Simulation summary

As measured, LaFeO3 (Pnma) has an ordered moment of 4 μB (for Fe, 290 K, neutron powder diffraction). r2SCAN predicts that rhombohedral lanthanum orthoferrite has a N(E) within ~0.2 eV of EF of 0.171 states/eV per atom and a largest local spin magnetic moment μ_spin of 3.916 μB.

PBEsol predicts that ordered Ga0.75Al0.25P (P3m1) (fixed Ga3AlAs4 cell) has an electron effective mass of 0.09 m_0.

PBE predicts that LiTaN2 (R-3m) has a harmonic average of the effective mass of holes over crystal directions of 0.360 m_0.

As measured, PtSi (Pnma) has a volume of 14.95 Å³/atom (diffraction). PET-MAD-S 1.6 (machine-learned potential) gives PtSi (platinum monosilicide) (P63/mmc) a cell volume per atom of 15.8 A^3/atom.

PET-OMat-S (machine-learned potential) gives Fe2Cu2InAl (P-6m2) (at a pressure of 5 GPa) a cell volume per atom of 13.4 A^3/atom.

PBEsol0 predicts that ordered Ge0.75Sn0.25 (P3m1) (remark: doubtful: the step to a band edge, which was taken from another method's bands, may not hold here) has a calculated VBM–CBM gap of 0.47 eV.

PET-MAD-S 1.6 (machine-learned potential) predicts that Sc2YN3 (I4/mmm) has a bulk modulus B0 of 167 GPa.

PBE predicts that VNbC2 (P-6m2) has a cell length a of 2.963 Å, a cell parameter along the c axis of 5.529 Å, a D_calc of 6.631 g/cm3, an avg. NN distance rNN of 2.174 Å, a shortest center-to-vertex distance in the V coordination polyhedron of 2.147 Å and a longest V–neighbour distance in the first coordination sphere of 2.147 Å.

In experiments on unstrained SbSeI (Pnma), the volume is 31.15 Å³/atom (diffraction). PBE+D3(BJ) predicts that SbSeI (Pnma) (-1.2% biaxial strain in the (100) plane) has a cell volume per atom of 30.2 A^3/atom.

r2SCAN gives RuPtCu2Al8 (C222) a cell length a of 5.004 Å, a lattice parameter b of 8.493 Å, a cell parameter along the c axis of 8.524 Å, a D_calc of 5.859 g/cm3, an avg. NN distance rNN of 2.535 Å and a shortest center-to-vertex distance in the Al coordination polyhedron of 2.531 Å.

r2SCAN predicts that Co3NiSi4 (R3) (biaxially strained by -3% in the (0001) plane) has a N(E) within ~0.2 eV of EF of 0.401 states/eV per atom.

TASK predicts that cubic BZO (fixed SrZrO3 cell) (remark: doubtful) has a harmonic average of the effective mass of holes over crystal directions of 1.230 m_0.

PBEsol predicts that BaCaYNbO6 (F-43m) (remark: doubtful: it includes the strain energy of another functional's geometry) has a formation energy of -3.07 eV per atom.

r2SCAN gives BaInAs (P3m1) a calculated VBM–CBM gap of 0.67 eV.

PBE gives IrMn (P4/mmm) (uniaxial [110] strain of +3%, laterally clamped) (remark: doubtful) a largest local spin magnetic moment μ_spin of 1.343 μB.

LAK predicts that a two-dimensional crystal of NbOBrI has an electron effective mass of 0.60 m_0.

SevenNet-l3i5 (machine-learned potential) predicts that Al2S3 (aluminium sulphide) (R-3c) (biaxially strained by +1% in the (0001) plane) has a lowest zone-center optical phonon frequency (negative if imaginary) of 161.6 cm^-1.

BLYP gives calcite-type gallium orthoborate an electron effective mass of 0.55 m_0.

PBE+D3(BJ) predicts that W3ReSSe7 (P3m1) has a D_calc of 9.488 g/cm3, an avg. NN distance rNN of 2.511 Å, a cell length a of 3.247 Å, a cell parameter along the c axis of 25.36 Å and an average nearest-neighbor distance at the 6-coordinate Re site of 2.529 Å.

MACE-MPA-0 (machine-learned potential) predicts that NbCo6Ge3Si3 (P6mm) has a lowest zone-center optical phonon frequency (negative if imaginary) of -61.76 cm^-1.

In experiments on SiO2 (P3121), the bulk modulus is 36.5 GPa (quartz, isotropic polycrystalline average). Vashishta (force field) gives quartz (silicon dioxide) (P3121) a bulk modulus B0 of 38 GPa.

revTPSS predicts that CaSnPbCl6 (P312) (biaxially strained by -2.4% in the (0001) plane) has a harmonic average of the effective mass of holes over crystal directions of 0.906 m_0.

PBEsol predicts that NaLaHf2O6 (P4/mmm) has a formation energy of -3.25 eV per atom.

AM05 gives rock-salt zirconium mononitride (Fm-3m) (at a pressure of 7.5 GPa) a N(E) within ~0.2 eV of EF of 0.313 states/eV per atom and a Fermi velocity averaged over the Fermi surface of 10.77 10⁵ m/s.